Simulation summary

Formula	Space group	System	Theory	Remark	Result	experiment
In2GaAl3Sb6	No. 8	-	DFT-PBEsol	-	bulk modulus K 50 GPa	-
iron tetraboride (010) surface	No. 58	10.5 Å slab	DFT (LDA)	doubtful: it includes the strain energy of another functional's geometry	E_surf 4.26 J/m^2	-
zinc-blende mercury sulfide	-	-	PBEsol+D3	-	mean atomic volume 24.7 Å³/atom	volume = 25.05 Å³/atom (diffraction)
hexagonal close-packed aluminum (11-20) surface	-	4.3 Å slab	EAM (force field)	-	E_surf 1.03 J/m^2	Al (fcc, Fm-3m): mean surface energy = 1.169 J/m² (polycrystal, ultrasonic measurement)
FeSi-type ZrSb (001) surface	-	5.6 Å slab	DFT-r2SCAN	-	D(E) averaged from about 0.4 eV below to about 0.4 eV above E_F 0.490 states/eV per atom	-
InGaSeTe	R3m	-	LAK	doubtful: it includes the strain energy of another functional's geometry	enthalpy of formation -0.49 eV atom⁻¹	-
RbLi2H3 (11-20) surface	No. 164	10.0 Å slab	DFT-HSE06	doubtful: the cells may differ in a second way, such as a distortion that only some of them made, so their differences needn't come from the stated change	calculated band gap 2.65 eV	-
CdZnSSe	No. 26	-	DFT-PBEsol	-	calculated widest gap in the density of states around E_F 0.952 eV; calculated E_LUMO − E_HOMO 0.952 eV	Cd0.5Zn0.5S0.5Se0.5 (wurtzite, P63mc): band gap = 2.45 eV (film, 300 K, optical transmission)
GdN	Fm-3m	(001) surface, 19.7 Å film	DFT-PBEsol	doubtful	D(E) averaged from about 0.2 eV below to about 0.2 eV above E_F 0.034 states/eV per atom; spin polarization near E_F 72.70 %	-
PtSSe	No. 164	substitutional vanadium impurity at the Pt site, on 1 of 8 sublattice sites	DFT (LDA)	doubtful: it includes the strain energy of another functional's geometry	substitution energy -0.36 eV	-
A15 Nb3Bi	-	-	SevenNet-0 (machine-learned potential)	-	bulk modulus K 122 GPa	-
tetragonal copper cadmium germanium selenide (100) surface	-	5.7 Å slab	DFT-r2SCAN	doubtful: it includes the strain energy of another functional's geometry	E_surf 0.67 J/m^2	-
M-YTaO4	C2/c	(010) surface, 16.6 Å film	DFT-PBE	-	E_surf 1.24 J/m^2	-
monoclinic wolframite scandium niobate (001) surface	-	10.1 Å slab	DFT-PBEsol	-	ionization potential (IP) 6.79 eV	-
wurtzite magnesium oxide	No. 186	neutral interstitial O (O(i)), 36-atom supercell, Mg-rich conditions	PW91	doubtful: it includes the strain energy of another functional's geometry	defect formation energy 6.80 eV	-
ilmenite-type zinc metastannate (0001) surface	No. 148	9.5 Å slab	DFT-PBE	-	ionization potential (IP) 6.87 eV	-